First-principles data

Q: What does MACE-MPA-0+D3(BJ) (machine-learned potential) give for Bi3AsS6 in R3m (remark: without LO-TO splitting)?
A: The top zone-centre optical mode is 328 cm^-1.

Task: estimate the r2SCAN meta-GGA result for SnGe2S6 in C2/c (remark: without LO-TO splitting).
Answer: top zone-centre optical mode 422 cm^-1

Q: What does DFT (PBEsol) give for Ba2Mg2P2O in I4/mmm (remark: without LO-TO splitting)?
A: The top zone-centre optical mode is 394 cm^-1.

Q: What does r2SCAN meta-GGA give for Hg2Zn in P-3m1 (remark: doubtful: it relaxed to a cell whose proportions differ from the given one's by over 8%; without LO-TO splitting)?
A: The top zone-centre optical mode is 141 cm^-1.

Q: What does r2SCAN meta-GGA give for AuZn in P-6m2 (remark: without LO-TO splitting)?
A: The top zone-centre optical mode is 156 cm^-1.

Task: estimate the MACE-MPA-0 (machine-learned potential) result for NiAs-type ScTe (remark: without LO-TO splitting).
Answer: top zone-centre optical mode 181 cm^-1

Q: What does PET-OMAD-S (machine-learned potential) give for PdIn2 in Fm-3m (remark: without LO-TO splitting)?
A: The top zone-centre optical mode is 151 cm^-1.

Q: What does DFT (PBEsol) give for BaB2HfO6 in R-3 (under uniaxial strain of +2% in the [11-20] direction) (remark: without LO-TO splitting)?
A: The top zone-centre optical mode is 1244 cm^-1.

Q: What does PBEsol+SOC give for SbRh3 in Pm-3m ((001) biaxial strain, ε = -1.2%) (remark: without LO-TO splitting)?
A: The top zone-centre optical mode is 243 cm^-1.

Task: estimate the PET-OMat-S (machine-learned potential) result for ordered In0.5Ga0.5N in R-3m (cell parameters taken from ScGaN2) (remark: without LO-TO splitting).
Answer: top zone-centre optical mode 599 cm^-1

Q: What does r2SCAN meta-GGA give for HgTe in P4_2/mnm (remark: without LO-TO splitting)?
A: The top zone-centre optical mode is 135 cm^-1.
Measurements on HgTe (zinc blende, F-43m) find a highest zone-centre phonon of 116 cm⁻¹ (film, 1.5 K, resonant Raman scattering).

Q: What does DFT (PBEsol) give for Sc2InAlN4 in C2/m (remark: without LO-TO splitting)?
A: The top zone-centre optical mode is 650 cm^-1.

Task: estimate the r2SCAN meta-GGA result for InPS2Se2 in C2 (remark: without LO-TO splitting).
Answer: top zone-centre optical mode 540 cm^-1

Task: estimate the HSE06 hybrid DFT result for CsCuI2 in P4/nmm (remark: without LO-TO splitting).
Answer: top zone-centre optical mode 151 cm^-1

Task: estimate the r2SCAN meta-GGA result for GaAlS3 in Cc (+1.5% strain along [001], no Poisson relaxation) (remark: without LO-TO splitting).
Answer: top zone-centre optical mode 500 cm^-1

Q: What does DFT (PBEsol) give for Ca2LaNbO6 in I4/m (remark: without LO-TO splitting)?
A: The top zone-centre optical mode is 799 cm^-1.